| Formula | Space group | Case | measured | Method | Average volume per atom [Å3/atom] |
|---|---|---|---|---|---|
| C5H5Cl3Ti | P21/m, monoclinic | P = 1 GPa | C5H5Cl3Ti (P21/m) at ambient pressure: volume 14.71 Å³/atom (296 K, diffraction) | rVV10 | 13 |
| TiWS2Se2 | P-3m1 | - | - | r²SCAN+D3(BJ) | 20 |